Formula & Symmetry & System & expt. & Theory & Volume [Å³ per atom] \\
\hline
aluminium orthovanadate & F-43m & external pressure of 1.5 GPa & - & DFT-PBEsol & 21 \\
SrSn₅ & P6/mmm & - & - & DFT-r2SCAN & 29 \\
trilithium vanadate & I-42m & - & Li3VO4 (Pmn21): volume = 10.65 Å³/atom (diffraction) & AM05 & 11 \\
Ca₄PBiBrCl & P2/m & - & - & r²SCAN+D3(BJ)-ATM & 29 \\